Computed values

crystal; symmetry; theory; volume [Å³/atom]; observed
InGaPAs; Cm; r²SCAN; 24.2; -
SnCd2Se2Te; P3m1; GGA-PBEsol; 24.9; -
Rb2KScH6; Fm-3m; PET-MAD-S 1.6 (machine-learned potential); 18.5; -
TiAlC2; R-3m; GGA-PBE; 10.0; -
GaBAl2N2P2; Pm; GGA-PBE; 13.5; -
Fe-Ni compound Fe4Ni3; C2/m; GGA-PBE; 11.4; -
Sb2Te3; R-3m; PBE+D3(BJ); 31.2; volume = 31.24 Å³/atom (diffraction)
Cd2STe; P-4m2; GGA-PBEsol; 29.2; -
Mg2Hg3ZnTe6; Cm; SevenNet-l3i5 (machine-learned potential); 35.0; -
Cs3As2I9; P-3m1; GGA-PBE; 45.7; -
Hg2InGa3Se8; C2; r²SCAN; 27.1; -
diphosphorus triselenide; C2/m; PBE+D3(BJ); 21.0; -